ordered CsTa0.5Nb0.5O3 in Imm2 by r²SCAN => volume 17.9 Å³ per atom
Pb2BiNbO6 in P4/mmm by HSE06 => density of states within about 0.2 eV of the Fermi level 0.133 states/eV per atom
CuAg3Cl4 in I-42m by r²SCAN => volume 24.6 Å³ per atom
Al4Rh3W in Pmmm by HSE06 => lowest optical phonon at the zone centre (negative if imaginary) 94.22 cm⁻¹
AlCuTi in Imma by SOGGA => volume 14.2 Å³ per atom
Ga5AlP4Bi2 in Pmm2 by GGA-PBEsol => formation energy -0.19 eV per atom
TiAl3-type Ga3Nb, +1.6% [001] uniaxial strain by r²SCAN => density of states within about 0.2 eV of the Fermi level 0.143 states/eV per atom, Drude plasma energy (in the basal plane) 2.088 eV, resistivity times mean free path, ρλ (mean over directions) 49.49 10⁻¹⁶ Ω m², resistivity times mean free path, ρλ (in the basal plane) 57.40 10⁻¹⁶ Ω m², resistivity times mean free path, ρλ (along c) 38.79 10⁻¹⁶ Ω m², energy relative to the unstrained cell 3.133 meV/atom
CrB-type CaSi in Cmcm, -2% uniaxial strain along [100] by TPSS => volume 23.4 Å³ per atom; vs measured: unstrained CaSi (Cmcm): volume = 24.22 Å³/atom (diffraction)